HSE06 gives LiBe2(BO3)F2 in #5 a calculated band gap of 8.14 eV.

r2SCAN predicts that Cu2ZnGa2S5 in C2 has a net magnetic moment of 0.00 μB/atom.

r2SCAN+rVV10 predicts that MAX-phase Cr2AlC has a density of 5.31 g/cm³, an energy above competing phases of -16 meV/atom, a cohesive energy of 4.88 eV/atom and a states at Fermi level of 0.44 per eV per atom. Experiment gives it a density of 5.24 g/cm³ (theoretical (X-ray) density).

PBE gives TiTaAlB6 in P-6m2 a density of 6.79 g/cm³, an energy above competing phases of 30 meV/atom, a cohesive energy of 6.62 eV/atom and a states at Fermi level of 0.18 per eV per atom.

HSE06 gives orthorhombic Ba2SiO4 in Pnma a calculated least direct gap of 6.42 eV, a density of 5.43 g/cm³ and an energy above competing phases of -67 meV/atom. In experiments on it, the density is 5.4 g/cm³.

HSE06 predicts that KMg4P3 in R-3m has a calculated least direct gap of 2.16 eV.

HSE06 gives Na2S2O7 in #42 a calculated least direct gap of 7.25 eV, a density of 2.41 g/cm³ and an energy above competing phases of 53 meV/atom. In the lab, Na2S2O7 (P-1) shows a density of 2.658 g/cm³ (298 K).

r2SCAN gives Na2Cu2TeO6 in C2/m a largest atomic moment of 0.65 μB and a magnetisation of 0.00 T.

r2SCAN+rVV10 predicts that MnBr2·2H2O in #12 has a formation energy of -1.13 eV/atom.

r2SCAN gives CuCl in #215 a volume of 19.2 Å³/atom. When CuCl (P63mc) is measured, the volume is 21.25 Å³/atom (diffraction).

r2SCAN gives PtVO4 in #109 a net magnetic moment of 0.00 μB/atom.

r2SCAN+rVV10 gives Rb2VCl4 in Cmcm a density of 3.08 g/cm³, an energy above competing phases of 39 meV/atom and a cohesive energy of 3.77 eV/atom.

HSE06 gives Fe2O(PO4) in #15 a net magnetic moment of 0.00 μB/atom.

r2SCAN predicts that K2CoS3 in #12 has a formation energy of -0.86 eV/atom.

r2SCAN+U gives LiCrF4 in #13 a density of 3.58 g/cm³ and an energy above competing phases of 12 meV/atom.

PBEsol+U+V (U and V by linear response) gives CoF4 in #14 (element: Co) a largest moment of an atom by PBEsol+U+V of 2.26 μB.

r2SCAN predicts that SrNi2Ge in #194 has a density of 6.06 g/cm³, an energy above competing phases of 2 meV/atom, a cohesive energy of 4.16 eV/atom and a states at Fermi level of 0.55 per eV per atom.

PBE gives CsNaSe in #129 a volume of 34.7 Å³/atom. In experiments on CsNaSe (P4/nmm), the volume is 33.56 Å³/atom (diffraction).

r2SCAN+D4 gives AsP3S4 in R3m a calculated least direct gap of 1.93 eV.

r2SCAN+U gives Pb4MnO5 in #11 a volume of 21.7 Å³/atom.

r2SCAN+rVV10 gives Si2O3(OH)2·3H2O in #1 a volume of 10.9 Å³/atom.

r2SCAN predicts that ordered Rb0.75Li0.25SbO3 in #146 has a volume of 16.5 Å³/atom.

HSE06 gives KAgSe in #187 a calculated band gap of 0.92 eV.

r2SCAN+U predicts that CrRuF7 in #11 has a volume of 13.2 Å³/atom.